First-principles data

We ran r²SCAN on the neutral V_{Zr} defect (8-fold site) in Zr5Sb3 in No. 193 (32 atoms/cell) and found that its density of states within about 0.4 eV of the Fermi level is 0.773 states/eV per atom.
We ran GGA-PBEsol on the neutral V_{In} defect (site 2 of 3) in ordered In0.375Ga0.25Al0.375As in No. 16 (32-site supercell, all Δμ = 0 relative to the elemental phases) and found that its formation energy is 3.29 eV.
We ran LDA on Sc6Cd5Si in No. 65 (remark: doubtful: it includes the strain energy of another functional's geometry) and found that its formation energy is -0.43 eV/atom.
When the neutral V_{Hf} defect in HfMoCr4 in No. 216 (24-site supercell, all Δμ = 0 relative to the elemental phases) is calculated with vdW-DF (remark: doubtful: it includes the strain energy of another functional's geometry), the formation energy is 3.10 eV.
We ran GGA-PBEsol on the Sb_{Sn} defect in K2SrSnBr6 in No. 146 (1/4 substitution) and found that its calculated gap between filled and empty levels is 0.738 eV.
We ran r²SCAN on SrBi2HfO6 in No. 146 and found that its hole mass (harmonic mean over directions) is 3.067 m_e.
When the (110) Mg4La5Al surface in No. 123 (thickness t = 10.9 Å) is calculated with GGA-PBEsol, the density of states within about 0.2 eV of the Fermi level is 1.023 states/eV per atom.
When K3AgAu2As2 in No. 12 is calculated with sX-LDA, the hole mass (harmonic mean over directions) is 0.663 m_e.
We ran HSE06+D3(BJ) on an ultrathin sheet of BiGaSnTe in No. 160 (1-layer) (remark: doubtful) and found that its electron affinity is 3.67 eV.
We ran HSE on Ta5CN4 in P-6m2 and found that its bulk modulus is 357 GPa.
When the Ce_{Gd} defect (site 2 of 3) in monoclinic Gd2O3 in No. 12 (1/12 substitution) is calculated with GGA-PBEsol, the calculated widest gap near the Fermi level is 2.937 eV and the calculated gap between filled and empty levels is 0.000 eV. Experimentally, Gd2O3 (C2/m) has an optical gap of 5.1 eV (roughly, at an unstated temperature, by electron energy-loss spectroscopy, on a thinned polycrystal).
We ran PET-OMat-S (machine-learned potential) on the (10-10) surface of Ni2AgIn in P-3m1 (10.2 Å film) and found that its surface energy is 1.17 J/m2.
When the (11-20) hcp Ni surface in No. 194 (thickness t = 3.7 Å) is calculated with GGA-PBEsol, the work function is 4.56 eV. In the lab, Ni (Fm-3m) shows a work function of 4.91 eV (mean of literature values).
We ran SG4 on the (110) HfTi2AlN surface in No. 63 (thickness t = 6.0 Å) (remark: doubtful: it includes the strain energy of another functional's geometry) and found that its surface energy is 2.56 J/m2.
We ran r2SCAN+rVV10 on SnMoSe3Te in No. 156 and found that its density of states within about 0.4 eV of the Fermi level is 0.182 states/eV per atom.
When the (110) Sc4GeTe4 surface in No. 12 (thickness t = 11.3 Å) is calculated with GGA-PBEsol, the surface energy is 1.10 J/m2.